Benchmark for CrNiAs (P-62m)

Net moment
- calculated, r²SCAN+rVV10: 1.047 μB/atom
- calculated, PBEsol: 0.938 μB/atom
- calculated, r2SCAN: 1.05 μB/atom
- calculated, revPBE: 1.048 μB/atom
- calculated, AM05: 0.981 μB/atom
- calculated, LAK: 1.047 μB/atom
- calculated, PBE: 0.993 μB/atom
- calculated, LDA: 0.419 μB/atom
- measured: 0.3713 μB (saturation moment per atom, powder, 4.2 K, SQUID magnetometry)

Volume
- calculated, PBE: 13.47 Å³/atom
- calculated, MACE-MPA-0 (machine-learned potential): 13.45 Å³/atom
- calculated, CHGNet 0.3.0 (machine-learned potential): 13.47 Å³/atom
- calculated, PBEsol: 12.8 Å³/atom
- calculated, revPBE: 14.19 Å³/atom
- calculated, SevenNet-0 (machine-learned potential): 13.48 Å³/atom
- calculated, r²SCAN+rVV10: 13.32 Å³/atom
- calculated, r2SCAN: 13.48 Å³/atom
- calculated, LDA: 11.93 Å³/atom
- measured: 13.09 Å³/atom (diffraction)

Lattice constant c
- calculated, PBE: 3.623 Å
- calculated, LDA: 3.605 Å
- calculated, PBEsol: 3.587 Å
- measured: 3.654 Å (diffraction)
- measured: 3.659 Å (298 K, powder X-ray diffraction)

Lattice constant a
- calculated, LDA: 5.865 Å
- calculated, PBEsol: 6.09 Å
- calculated, PBE: 6.216 Å
- measured: 6.102 Å (diffraction)
- measured: 6.113 Å (298 K, powder X-ray diffraction)